First-principles data

NaLi2In3Rh4F24 (R-3) by DFT-r2SCAN -> average volume per atom 12.5 Å³/atom
scandium gallium sulfide (ScGaS3) (Cmc21) by DFT-HSE06 -> theoretical smallest direct gap 2.69 eV
CaB6 (Pm-3m) by r2SCAN+rVV10 -> bulk elastic modulus 157 GPa [lab value: bulk modulus = 170 GPa (powder, synchrotron XRD in a diamond anvil cell at room temperature)]
CoNi3Pt2 intermetallic (P2/m) by DFT-r2SCAN -> formation energy from the elements -0.09 eV/atom
CsTlZrF8 (C2/c), (130) surface by DFT-r2SCAN -> specific surface energy 0.20 J/m²
platinum aluminum fluoride (PtAl7F24) (P-1) by r2SCAN0 (remark: the magnetic order is undecided) -> largest local moment 0.59 Bohr magnetons, magnetization 0.03 T, energetic preference for ferromagnetism over the lowest-lying alternative ordering 0.0 meV per magnetic atom
CaY3CuAu3Si4 (10-11) (P63/mmc) by DFT-r2SCAN -> specific surface energy 1.19 J/m²
RbCa2Au4 intermetallic (Immm), (112) surface by DFT-r2SCAN -> WF 2.77 eV
Li2Sr4BiAsTe2 (Pmmn) by DFT-HSE06 -> theoretical smallest direct gap 1.62 eV, theoretical SOC-corrected band gap 1.27 eV
Li3Hf9Ni3Pd5PtAl3Sn6 (Cm), neutral Ni vacancy by DFT-r2SCAN -> vacancy-induced change in total magnetic moment 0.00 Bohr magnetons
scandium zirconium tantalum carbide (Sc4Zr3Ta4C8) (C2/m) by DFT-r2SCAN -> mass per unit volume 7.39 g cm⁻³, decomposition energy (negative if stable) 106 meV atom⁻¹, atomisation energy per atom 7.33 eV/atom, density of states at the Fermi level 0.36 per eV per atom
calcium lead zirconium oxide (Ca2PbZrO6) (P-1) by r2SCAN, at 300 K with vibrations -> equilibrium volume at 300 K (r2SCAN + phonons) 14.22 Å³/atom
HgCdIn6Ge6Sb2O28 (R-3m) by DFT-r2SCAN -> elastic shear modulus 91 GPa, Young's modulus E 240 GPa
double perovskite Ba2ScTaO6 (210) (Fm-3m) by DFT-r2SCAN -> specific surface energy 1.39 J/m²
zirconium ruthenium carbide (Zr2Ru2C3) (C2/m) by PBE0 -> theoretical bandgap energy 0.00 eV
potassium magnesium sulfide (K2MgS2) (Ibam) by r2SCAN+rVV10 -> theoretical smallest direct gap 3.71 eV